{"compound": "antifluorite Li2O", "method": "HSE06, on the structure from r²SCAN, of the electrons alone", "HSE06 refractive index": 1.640, "Δn (HSE06)": 0.000, "observed": "refractive index = 1.644 (at 589 nm, handbook value)"}
{"compound": "Li6SnGe2O9", "space_group": "C2/m", "method": "HSE06, on the structure from r²SCAN, of the electrons alone, at long wavelengths", "HSE06 refractive index": 1.807, "Δn (HSE06)": 0.109}